First-principles data

crystal; symmetry; case; theory; remark; result; measured
cupric oxide; #225; pressure: 12 GPa; GGA-PBE; without LO-TO splitting; highest zone-center phonon frequency 400 cm⁻¹; CuO (monoclinic (tenorite), C2/c) at ambient pressure: highest zone-centre phonon = 625 cm⁻¹ (powder, 300 K, Raman spectroscopy)
NaFeO2; C2/m; +0.75% biaxial strain in the (001) plane; GGA-PBE; -; volume 11 Å³ per atom; unstrained NaFeO2 (Pna21): volume = 13.60 Å³/atom (diffraction)
In4Ga4SSe7; #156; -; PBE+D3(BJ); -; volume 26 Å³ per atom; -
Y6ScGaN8; #12; +1% strain along the [001] axis, no transverse cell relaxation; GGA-PBE; -; mean electron effective mass 0.22 electron masses; -
Zn2HfSiO6; #146; -; GGA-PBEsol; -; volume 10 Å³ per atom; -
Zr2InC MAX phase; #194; +2% biaxial strain parallel to (0001); r2SCAN meta-GGA; -; volume 19 Å³ per atom; -
GaAl2As3; #119; -1% uniaxial strain parallel to [001]; GFN1-xTB (tight binding); -; lowest optical phonon at the zone centre (negative if imaginary) 59.75 cm⁻¹; -
anatase TiO2; I41/amd; -; B3LYP; -; theoretical band gap 3.8 eV; band gap = 3.2 eV (anatase, bulk value)
α-quartz GeO2; P3121; +2.4% biaxial strain in the (0001) plane; HSE06@PBE; -; theoretical smallest direct gap 5.287 eV; unstrained GeO2 (hexagonal, quartz type, P3121): band gap = 6.6 eV
ordered InSe0.5S0.5; #187; +1% biaxial strain parallel to (0001); PBE+D3(BJ); -; theoretical band gap 0.4 eV; -
In3Ga2AlP6; #8; +1% uniaxial strain parallel to [100]; r2SCAN meta-GGA; -; theoretical smallest direct gap 1.355 eV; -
ZrVSiGe; #25; -; GGA-PBEsol; -; volume 16 Å³ per atom; -